Compound; Symmetry; Case; Functional; Remark; Result; lab value
triclinic Si₆C₄SnGe; P1; -; LDA; -; volume 13.2 Å³/atom; -
WMo; Cmmm; (100) surface, 4.8 Å film; PBE; -; "mean distance to the nearest neighbour 2.666 Å; distance between the film's outermost nuclei 3.008 Å; shortest distance between two atoms 2.649 Å"; -
NaCl-type InTe(001); -; 12.6-Å-thick slab; PBE; -; density of states within about 0.2 eV of the Fermi level 0.434 states/eV per atom; -
zinc blende InN(110); -; 10.6-Å-thick slab; r2SCAN; -; calculated smallest direct gap 0.590 eV; bulk InN (zincblende, F-43m): band gap 0.61 eV (direct)
AlInN2; R3m; -; PBEsol; -; "calculated widest gap near the Fermi level 0.808 eV; calculated gap between filled and empty levels 0.808 eV"; Al0.5In0.5N (alloy, wurtzite, P63mc): optical gap 2.56 eV (film, sputtered on sapphire, degenerate n-type 10^20-10^21 cm-3, Burstein-Moss shifted)
tetragonal Ta₂NbC₃(001); I4/mmm; 6.7-Å-thick slab; PET-OMAD-S (machine-learned potential); -; surface energy 1.63 J/m2; -
monoclinic AlInB₆N₈; Cm; -; PET-OMat-S (machine-learned potential); -; bulk modulus 196 GPa; -
monoclinic Pd₃PtGe₂Si₂; Pm; -; PET-MAD-S 1.6 (machine-learned potential); -; volume 15.6 Å³/atom; -
rhombohedral Y₂Sc₃N₅; R3̄m; neutral missing Y atom (v_Y), calculated in a cell of 30 atoms; PW91; doubtful: the moment doesn't fit the electron count, so bands are partly filled on this k-mesh; "net spin moment of the cell 1.585 μB; largest spin moment on one atom 0.199 μB"; -
trigonal Hg₂SSe(112̄0); P3m1; 8.5-Å-thick slab; r2SCAN; -; electron affinity 4.62 eV; -
AlCu; R-3m; neutral Cu-on-Al antisite, 32-atom cell, Cu-rich; r2SCAN; doubtful: it includes the strain energy of another functional's geometry; defect formation energy -0.07 eV; -
3R-MoSSe; -; atomically thin sheet, thickness 1 layer; PBE; doubtful; ionization energy 5.24 eV; -
hexagonal ZrMoN₂(112̄0); P6̄m2; 9.0-Å-thick slab; BLYP; -; density of states within about 0.2 eV of the Fermi level 0.700 states/eV per atom; -
hexagonal CuO; P6₃mc; Ga substitutional on Cu (Ga_Cu), 12.5% Ga doping; LDA; -; density of states within about 0.4 eV of the Fermi level 0.884 states/eV per atom; -
cubic Hf₄Co₇Ge₆; Im3̄m; neutral missing Hf atom (v_Hf), calculated in a cell of 34 atoms; PBE; -; density of states within about 0.4 eV of the Fermi level 0.489 states/eV per atom; -
rhombohedral Ag₃AuS₂(0001); R32; 11.0-Å-thick slab; PBEsol; -; ionization energy 5.61 eV; -
monoclinic Hf₂TaNbC₄; C2/m; neutral missing Hf atom (v_Hf) (site 1 of 3), calculated in a cell of 32 atoms; r2SCAN; -; "mean outward shift of the defect site's first shell of neighbours 0.065 Å; largest shift of a host atom 0.085 Å"; -
rhombohedral CaHfO₂F₂(112̄0); R3m; 7.3-Å-thick slab; PBE; doubtful: it includes the strain energy of another functional's geometry; surface energy 0.40 J/m2; -
tetragonal BaZrO₃; I4/mcm; La substitutional on Zr (La_Zr), 1/6 substitution; r2SCAN; -; substitution energy 4.38 eV; -
trigonal MgCdHgTe₃; P3m1; Ga substitutional on Mg (Ga_Mg), 1/4 substitution; r2SCAN; doubtful: the moment doesn't fit the electron count, so bands are partly filled on this k-mesh; "net spin moment of the cell 0.555 μB; largest spin moment on one atom 0.131 μB"; -
orthorhombic Fe₃CoB₄; Amm2; neutral missing B atom (v_B) (site 1 of 3), 24-site supercell, all Δμ = 0 relative to the elemental phases; PET-OMat-S (machine-learned potential); -; defect formation energy 1.24 eV; -
monoclinic GaSe; C2/m; atomically thin sheet, 3 layers thick; r2SCAN; -; electron affinity 3.75 eV; GaSe (phase not stated): electron affinity 3.35 eV
monoclinic Au₃CuSn₄(100); C2/m; 16.1-Å-thick slab; LDA; -; work function 4.49 eV; -
monoclinic Cd₃HgS₄; Cm; -; Stillinger-Weber (force field); -; volume 24.9 Å³/atom; -
orthorhombic FeCoB(010); Pbcm; 5.0-Å-thick slab; MACE-MPA-0 (machine-learned potential); -; surface energy 3.17 J/m2; -
cubic Na₃Li₅Se₄; P4̄3m; -; MACE-MPA-0 (machine-learned potential); doubtful: the cell and its end members may not have kept one structure; energy of mixing from Li2Se and Na2Se in the Fm-3m structure 50.64 meV/atom; -
ThSb2; P4/nmm; (100) surface, 8.7 Å film; r²SCAN+rVV10; doubtful: it includes the strain energy of another functional's geometry; surface energy 1.22 J/m2; -
orthorhombic Ta₂VC₃(001); Immm; 4.6-Å-thick slab; PBEsol; -; "mean distance to the nearest neighbour 2.119 Å; distance between the film's outermost nuclei 3.020 Å; shortest distance between two atoms 2.082 Å"; -
SnO2; P3221; (0001) surface, 8.5 Å film; HSE06@PBE; -; calculated smallest direct gap 3.341 eV; bulk SnO2 (P42/mnm): band gap 3.6 eV (300 K, optical)
rhombohedral GeTe(112̄0); -; 10.4-Å-thick slab; HSE06@PBE; -; calculated smallest direct gap 0.951 eV; -
MgGeN2; P3m1; (11-20) surface, 6.4 Å film; PBE+D3; doubtful: it includes the strain energy of another functional's geometry; surface energy 1.46 J/m2; -
monoclinic BaScO₂I; C2/c; Te substitutional on I (Te_I), 1/6 substitution; r2SCAN; doubtful: it includes the strain energy of another functional's geometry; substitution energy 2.29 eV; -